Ca2Mg2SiGe [Pmc21, orthorhombic]; MACE-MPA-0 (machine-learned potential); frequency of the lowest Γ-point optical mode (negative values denote imaginary frequencies): 98.32 cm⁻¹
Ga3Al4As6Sb [Imm2, orthorhombic]; PBEsol; electron effective mass m*: 0.08 m₀
Ir3AgCu2 [P3m1, trigonal]; TPSS; theoretical E_gap: 0.0 eV
Sn2S3Se [P-1, triclinic], -1.2% isotropic strain within the (001) plane; TM; theoretical E_gap: 0.9 eV
Cs3RhClF5 [Cm, monoclinic]; PBEsol; ε(0): 6
Pb3Si6C [Imm2, orthorhombic]; PET-OMAD-S (machine-learned potential); V/N: 23 Å³ per atom
MnRu2Li [R-3m, rhombohedral], at 12 gigapascals; PBEsol; magnetic moment per atom: 0.0 μB/atom
Cd3Zn2Se3Te2 [R3m, rhombohedral], at 1 gigapascals; mBEEF; electronic DOS in a window of about ±0.2 eV centered on the Fermi energy: 0.227 states/eV per atom
CsNa2TaSe4 [I-42m]; AK13; electron effective mass m*: 1.62 m₀
SrZrTeO6 [P312, trigonal]; mTASK (remark: doubtful); orientationally averaged effective hole mass (harmonic average): 5.490 m₀
PtSeTe [P3m1, trigonal]; optB88-vdW; electronic DOS in a window of about ±0.2 eV centered on the Fermi energy: 0.321 states/eV per atom; Fermi velocity averaged over the Fermi surface: 4.702 10⁵ m/s
LiAgAl2Se4 [I-4]; PBEsol; ε(0): 8
Cu3TaSe4 [I-42m]; BLYP (remark: doubtful: it includes the strain energy of another functional's geometry); heat of formation: -0.4 eV/atom
Sc2FeCo3 [R-3m, rhombohedral], -1.6% isotropic strain within the (0001) plane; HSE06; theoretical E_gap: 0.0 eV
Sc2InGaO6 [R3, rhombohedral]; HSE06; theoretical E_gap: 4.9 eV
Sc4CoGa3 [Pmm2, orthorhombic]; r2SCAN; electronic DOS in a window of about ±0.2 eV centered on the Fermi energy: 0.698 states/eV per atom
C22I14 [C2/m, monoclinic]; rVV10 (remark: doubtful); orientationally averaged effective hole mass (harmonic average): 1.244 m₀
CeCu2Pb2 [I4/mmm, tetragonal]; r2SCAN; V/N: 23 Å³ per atom
Ti3SiC [Pm-3m, cubic]; SevenNet-l3i5 (machine-learned potential); Voigt–Reuss–Hill shear modulus: 73.00 GPa; VRH Young's modulus: 189.6 GPa; elastic stiffness coefficient c11: 324.0 GPa; elastic stiffness coefficient c12: 73.02 GPa; elastic stiffness coefficient c44: 49.97 GPa; νH: 0.298
La2InSi2 [C2/m, monoclinic]; PET-OMAD-S (machine-learned potential); bulk modulus B0: 61 GPa
SrMoF6 [Fm-3m, cubic]; LDA (remark: doubtful: it includes the strain energy of another functional's geometry); heat of formation: -3.1 eV/atom
CuAlTe2 [I-42d, tetragonal], -1.5% uniaxial strain parallel to [001]; B3LYP; theoretical E_gap: 2.5 eV [experiment: unstrained CuAlTe2 (I-42d): band gap = 2.06 eV]
Ga2SiSe [I-42d], +4.5% shear strain between [100] and [001]; HSE06; theoretical smallest valence-to-conduction band gap at the same k-point: 1.742 eV; median of the optical transition energies: 4.592 eV; elastic strain energy: 7.113 meV per atom; shear component of the stress tensor: 2.131 GPa
magnesite (MgCO3) [R-3c, rhombohedral]; PBEsol; ε(0): 7 [experiment: static permittivity = 8.1 (291 K, at 0.2 MHz)]
BaAgN [C2/c, monoclinic], +2.4% uniaxial strain parallel to [010]; r2SCAN; lattice parameter a: 15.16 Å; unit cell dimension b: 5.964 Å; c-axis length: 9.426 Å; ρ_calc: 6.253 g/cm³; mean distance to the closest neighbouring atom: 2.328 Å; shortest Ba nearest-neighbour distance: 2.763 Å
Li4Sc3InTe8 [C2/m, monoclinic]; r2SCAN (remark: doubtful: the gap is so narrow that the bands may be inverted); electron effective mass m*: 0.19 m₀
BaMgAuSi2 [I-4m2, tetragonal]; r2SCAN; elastic stiffness coefficient c33: 129.1 GPa; elastic stiffness coefficient c44: 61.31 GPa; νH: 0.219; longitudinal wave speed cL in a polycrystal: 4.609 km s⁻¹; transverse wave speed cT in a polycrystalline solid: 2.765 km s⁻¹; Debye temperature derived from elastic moduli: 325.3 K
Lu2Br5 [P21/m]; HSE06+D3(BJ) (remark: doubtful: the average over energy may be far from the value at the Fermi level itself, and can even change the other way); electronic DOS in a window of about ±0.4 eV centered on the Fermi energy: 0.343 states/eV per atom
Lu5CSe4 [I4/m, tetragonal]; BLYP; heat of formation: -1.5 eV/atom
LiAlO2 [Cm, monoclinic]; MACE-MPA-0 (machine-learned potential); heat of formation: -2.7 eV/atom [experiment: LiAlO2 (P41212): formation enthalpy = -1190 kJ/mol, or -3.08 eV/atom (298 K, Kubaschewski's thermochemical tables)]
BaNiO3 [P63mc], -1% biaxial strain in the (10-10) plane; r2SCAN; orientationally averaged effective hole mass (harmonic average): 2.047 m₀
Cd3PbSe4 [Pm-3m, cubic]; PBEsol; νH: 0.309; longitudinal wave speed cL in a polycrystal: 3.716 km s⁻¹; transverse wave speed cT in a polycrystalline solid: 1.953 km s⁻¹; Debye temperature derived from elastic moduli: 225.9 K